Computed values

We ran HSE12s on L12 Cu3Ag in Pm-3m (fixed PdCu3 cell) and found that its bulk modulus B is 140 GPa.

When Ga3Al5Sb7As in R3m is calculated with PBEsol+D3(BJ) (remark: doubtful: it includes the strain energy of another functional's geometry), the heat of formation is -0.1 eV atom⁻¹.

When AuPt4CrP in P4/mmm (fixed CrPt4CoP cell) is calculated with PET-OMat-S (machine-learned potential), the elastic stiffness constant C44 is 68.21 GPa, the ν_VRH is 0.387, the polycrystalline longitudinal sound velocity is 5.027 km/s, the polycrystalline transverse sound velocity is 2.162 km/s and the elastic Debye temperature θD is 297.3 K.

When ZrRu2N in P4/nmm (on the lattice of ZrNb2N) is calculated with vdW-DF2, the density of states N(E) averaged over approximately EF ± 0.2 eV is 1.053 states/eV per atom, the spin polarization near the Fermi level is 16.64 % and the highest spin moment of any atom is 0.702 μ_B.

When AgW6Se8 in R-3 (fixed Cr6AgSe8 cell) is calculated with PBEsol, the bulk modulus B is 178 GPa.

When AgSnTlS3 in Cmcm (-1.6% biaxial strain in the (001) plane) is calculated with r2SCAN, the lattice parameter along the a axis is 3.800 angstrom, the lattice parameter b is 13.91 angstrom, the cell parameter along the c axis is 10.66 angstrom, the density is 6.213 g/cm^3, the mean distance to the closest neighbouring atom is 2.530 angstrom and the shortest Sn–X distance (X in the first shell) is 2.598 angstrom.

When SnTe in P6_3/mmc is calculated with r²SCAN-L, the density of states N(E) averaged over approximately EF ± 0.2 eV is 0.141 states/eV per atom.

When CuCo3Se4S4 in C2/m (applied [010]–[100] shear of +1.5%) is calculated with PET-MAD-S 1.6 (machine-learned potential), the E_strained − E_unstrained is 0.338 meV per atom and the stress in shear is 0.388 GPa.

When TiTaSi in P-62m is calculated with PBEsol, the heat of formation is -0.7 eV atom⁻¹.

When CdFe3O4 in R-3m is calculated with PBEsol+DMFT, the largest lasting magnetic moment of any d shell in the paramagnetic regime is 3.861 μ_B and the largest instantaneous d-shell moment m_inst is 3.879 μ_B.

We ran TPSS on Sn4Pd in Ccce (under biaxial strain of +3% in the (001) plane) (remark: doubtful) and found that its density of states N(E) averaged over approximately EF ± 0.2 eV is 0.375 states/eV per atom.

When XeF4 in I4/m (at 4 GPa) is calculated with r²SCAN+D3(BJ)-ATM, the electron band mass is 1.79 m0.

When Co7Pd3 in C2/m is calculated with PET-OMat-S (machine-learned potential) (remark: without LO-TO splitting), the highest optical phonon frequency at Γ is 241 cm^-1.

We ran vdW-DF-C09 on W8Ta in I4/mmm (remark: doubtful: it includes the strain energy of another functional's geometry) and found that its heat of formation is 0.0 eV atom⁻¹.

We ran r2SCAN on Li5IrO4 in C2/m and found that its lattice parameter along the a axis is 4.705 angstrom, its lattice parameter b is 9.244 angstrom, its cell parameter along the c axis is 4.709 angstrom, its density is 4.856 g/cm^3, its mean distance to the closest neighbouring atom is 1.949 angstrom and its β angle of the conventional unit cell is 103.7 deg.

We ran r2SCAN on MoPt2SnTe8 in P2/m and found that its density of states N(E) averaged over approximately EF ± 0.4 eV is 0.493 states/eV per atom.

When Cd3SeTe2 in P-3m1 is calculated with PET-OMAD-S (machine-learned potential), the heat of formation is -0.3 eV atom⁻¹.

When W3S2Se4 in P3m1 is calculated with rev-vdW-DF2, the mean atomic volume is 20 Å^3/atom.

We ran MACE-MPA-0 (machine-learned potential) on CeN in Fm-3m (+1% biaxial strain in the (111) plane) and found that its mean atomic volume is 16 Å^3/atom. When unstrained CeN (Fm-3m) is measured, the volume is 15.73 Å³/atom (diffraction).

When WCuO3F2 in P2_1/m (at 8 GPa) is calculated with PBEsol, the mean atomic volume is 12 Å^3/atom.

When AgSbSe in Pnma (under uniaxial strain of +1.6% in the [001] direction) is calculated with SG4, the E_strained − E_unstrained is 0.520 meV per atom and the longitudinal stress in uniaxial tension (+) or compression (−) is 0.377 GPa.

When MnCsSb in P4/nmm is calculated with PBEsol, the heat of formation is -0.2 eV atom⁻¹.

We ran rSCAN on MnNaRbH6 in F-43m and found that its electron band mass is 2.04 m0.

When Ga8P7Sb in I-42m (under biaxial strain of +1.6% in the (001) plane) is calculated with HSE06, the theoretical Eg (direct) is 1.797 eV.